RbPtCu5AlAs2 [P3m1] / r2SCAN / K_0 72 GPa
V9W5Se24 [Pmm2] / r2SCAN / K_0 56 GPa
RbBaSbO4 [Pnma] / r2SCAN / K_0 45 GPa
Cs4RbBiNbO3 [P21/c] / r2SCAN+rVV10 / K_0 14 GPa
NaGa5S8 [P-4] / r2SCAN+rVV10 / K_0 46 GPa
Tl22Cu8ScMoBr48 [P-1] / r2SCAN+U+rVV10 / K_0 31 GPa
Zr4MoRuC2N2 [Pmma] / r2SCAN / K_0 249 GPa
InGeAsO6 [P4_2nm] / r2SCAN+rVV10 / K_0 224 GPa
Zr2V2O [Fd-3m] / PBEsol / K_0 173 GPa
Ti2Ru2Pt2Al [I4/mmm] / r2SCAN / K_0 216 GPa
TiNb2MoC4 [P2_1/m] / r2SCAN / K_0 302 GPa
Ca6Au2Si9 [Fmm2] / r2SCAN / K_0 68 GPa
Sc5SiSe5 [C2/m] / r2SCAN+rVV10 / K_0 75 GPa
RbZn3GaS5 [C2/c] / r2SCAN / K_0 48 GPa
Cu2MgTe2 [P-3m1] / r2SCAN / K_0 61 GPa
Ca3Al22N24 [P-3m1] / r2SCAN / K_0 175 GPa
Cs3Mo12O36(AsO4) [I23] / r2SCAN+U / K_0 19 GPa
CoMnO4 [Pmm2] / r2SCAN+U+rVV10 / K_0 95 GPa
Ni3P [Pnma] / r2SCAN+rVV10 / K_0 223 GPa; vs experiment: Ni3P (I-4): bulk modulus 195 GPa (295 K, synchrotron XRD in a diamond anvil cell with neon)
LiTa2S6 [P-31m] / r2SCAN+D4 / K_0 35 GPa
NaCu2Si2 [I4/mmm] / r2SCAN / K_0 87 GPa
Cs10P2Te3 [Cmmm] / r2SCAN / K_0 12 GPa
CaYNi4Si4 [P4/mmm] / r2SCAN / K_0 129 GPa
ScZrRh2SbTe [P-4m2] / r2SCAN+rVV10 / K_0 136 GPa
Sr2VO4 [I4/mmm] / r2SCAN+U / K_0 135 GPa
CeHfO4 [C2/c] / r2SCAN / K_0 152 GPa
MgNi4In [F-43m] / r2SCAN / K_0 150 GPa
SrGa6Al6O19 [P6_3mc] / r2SCAN / K_0 200 GPa
AuReN2 [R-3m] / r2SCAN / K_0 243 GPa
Ba2ZnGa [P2_1/m] / r2SCAN / K_0 24 GPa
PbPtTe [P2_13] / PBEsol / K_0 96 GPa
MgMo3F20 [P2_1/c] / r2SCAN+U+rVV10 / K_0 15 GPa